Simulation summary

compound  symmetry  case  theory  volume per atom [A^3/atom]  experimental value
molybdenum dinitride  P6₃/mmc  at 10 GPa  PET-OMat-S (machine-learned potential)  9.3  -
Pb2Sn2S3Te  Cm  -  DFT (LDA)  25.6  -
Au₂TiAl  P4/mmm  -  HISS  16.6  -
MgO  Fm-3m  +2.4% biaxial strain in the (110) plane  PET-OMat-S (machine-learned potential)  10.0  unstrained MgO (Fm-3m): volume 9.34 Å³/atom (diffraction)
L11 PtCu  -  -  hybrid DFT (HSE06)  13.7  -
Sc₃RhNi₂  P4/mmm  -  DFT-PBEsol  15.6  -
Pb₃CGe₂  I4̄m2  -  MACE-MPA-0 (machine-learned potential)  26.9  -
V₂MoTe₆  C2/m  -  BEEF-vdW  26.5  -
SnSi4Ge2C  Cm  -3% biaxial strain in the (001) plane  PET-OMat-S (machine-learned potential)  18.8  -
TaAuCuZn  F4̄3m  -  r2SCAN+SOC  15.2  -
zirconium oxide  Pca2₁  +0.5% biaxial strain in the (010) plane  rigid-ion Morse (force field)  11.5  unstrained ZrO2 (Pca21): volume 11.28 Å³/atom (diffraction)
ordered Ge₀.₇₅Si₀.₂₅  P4̄m2  +1.5% uniaxial strain along [001]  r2SCAN-L  22.2  -
SrCuAl2Si  C2  -  r2SCAN+D3(BJ)-ATM  19.1  -
magnesium orthostannate  Cmc2₁  at 5 GPa  BLYP  10.9  -
SrHgAsH  P3m1  -  DFT (r2SCAN)  21.4  -
B11 TiAg  -  -  optB88-vdW  17.3  TiAg (P4/mmm): volume 17.17 Å³/atom (diffraction)
Cd₄HgZnTe₆  P3m1  -  DFT (LDA)  32.4  -
CsLi₂Br₃  P4̄m2  -  DFT (LDA)  27.4  -
BaMg₂N₂  P3̄m1  -  DFT-PBEsol  15.5  -
VW3  Immm  -  SOGGA  14.9  -
LiH4WNS4  I-4  -  rVV10  16.9  -
ordered Sc₀.₂In₀.₆Al₀.₂N  R3m  -  hybrid DFT (HSE06)  14.2  -
YAu₅  F4̄3m  -  MACE-MPA-0 (machine-learned potential)  19.9  -
ordered W₀.₅Mo₀.₅Se₂  Cm  at 6 GPa  GFN1-xTB (tight binding)  17.6  -